Computed values

DFT (r2SCAN) gives PdCr2O6 in No. 58 a B0 of 172 GPa.

r2SCAN+rVV10 gives Ta4Ga2N in No. 55 a B0 of 217 GPa.

DFT (r2SCAN) predicts that Ni5GeSi in No. 123 has a B0 of 203 GPa.

DFT (r2SCAN) gives NbCoSi in No. 62 a B0 of 235 GPa.

r2SCAN+rVV10 predicts that BaAgP in No. 194 has a B0 of 59 GPa.

DFT (r2SCAN) predicts that Ti6InBi in Amm2 has a B0 of 96 GPa.

r2SCAN+rVV10 predicts that Cd3O2S in No. 9 has a B0 of 91 GPa.

DFT (PBEsol) predicts that Ti63Fe in Fmm2 has a B0 of 118 GPa.

DFT (r2SCAN) gives Fe2Co3Si in No. 65 a B0 of 209 GPa.

DFT (r2SCAN) gives silicocarnotite-type Ca3Y2Si3O12 a B0 of 107 GPa.

DFT (r2SCAN) gives Th3Pd12Hg in No. 123 a B0 of 147 GPa.

DFT (r2SCAN) predicts that Li2MnSi4O10 in No. 2 has a B0 of 48 GPa.

DFT (r2SCAN) predicts that PbTi2O6 in No. 60 has a B0 of 187 GPa.

r2SCAN+rVV10 predicts that Cu2SiTe2Se in No. 44 has a B0 of 65 GPa.

DFT (r2SCAN) predicts that Zr2CuSi2 in No. 12 has a B0 of 153 GPa.

DFT (r2SCAN) predicts that Mg31RuC48 in No. 8 has a B0 of 119 GPa.

r2SCAN+rVV10 predicts that TiBr4 in P21/c has a B0 of 8 GPa.

DFT (PBEsol) gives CaYCu4Si4 in No. 123 a B0 of 116 GPa.

r2SCAN+rVV10 predicts that CdZnGe2P4 in No. 82 has a B0 of 81 GPa.

r2SCAN+rVV10 predicts that zinc-blende CdSe has a B0 of 54 GPa. As measured, CdSe (wurtzite, P63mc) has a bulk modulus of 53 GPa.

DFT (r2SCAN) predicts that Lu3HfN4 in Cmmm has a B0 of 212 GPa.

r2SCAN+U+rVV10 gives Ca2MnF6 in No. 139 a B0 of 100 GPa.

DFT (r2SCAN) predicts that Sc3Rh2Hg3 in No. 189 has a B0 of 104 GPa.

DFT (r2SCAN) gives LaFe4Al8 in No. 139 a B0 of 107 GPa.